First-principles data

Formula, Space group, expt., Method, Log moment slope with log volume, Hydrostatic bulk modulus [GPa]
MnCo, Imma, -, r2SCAN, 0.50, 138
RuPd7, Fm-3m, -, r2SCAN, 2.14, 184
W2O3I4, P2/m, -, r2SCAN+U+rVV10, 0.28, 31.7
GdRhZn, Pnma, -, r2SCAN, 0.04, 106
Fe3GaSi2, P6/mmm, -, r2SCAN, 1.44, 150
Ce2IrIn8, P4/mmm, "bulk modulus 69.4 GPa (tetragonal Ho2CoGa8 type, powder, 295 K, high-pressure x-ray diffraction)", r2SCAN, 0.59, 68.6
Ba4FeRuO8, Cmmm, -, r2SCAN+U, 0.11, 108
Ti2VPdN, P4/mmm, -, r2SCAN, 1.36, 197
WFeIr2, I4/mmm, -, r2SCAN, 1.06, 307
ScMg6Zr, P4/mmm, -, r2SCAN, 0.39, 50.1
Mn3Ni, Fm-3m, -, r2SCAN, 0.58, 110
Fe5Al, C2/m, -, r2SCAN, 0.71, 159
La6PtSn2, P-62m, -, r2SCAN, 1.67, 48.3
Mg2Ti, P-3m1, -, r2SCAN, 10.7, 56.7
Mg2CoRuAs2, Ibam, -, r2SCAN, 2.47, 108
La2Ni3RuP4, P-4m2, -, r2SCAN, 2.03, 141
YSc2Rh, Cmcm, -, r2SCAN, 0.55, 66.6
Y6IrTe5, C2/m, -, r2SCAN+rVV10, 1.52, 54.5
VCo8, I4/mmm, -, r2SCAN, 0.70, 196
Ni3Ga2Te2, R-3m, -, r2SCAN, 4.35, 22.9
Fe4Ir5Ga, P4/mmm, -, r2SCAN, 0.43, 254
CrPt2Zn, I4/mmm, -, r2SCAN, 0.71, 196
Sc4Co3In, P4/mmm, -, r2SCAN, 1.45, 90.4
TiNb2Mn3, P4/mmm, -, r2SCAN, 9.41, 204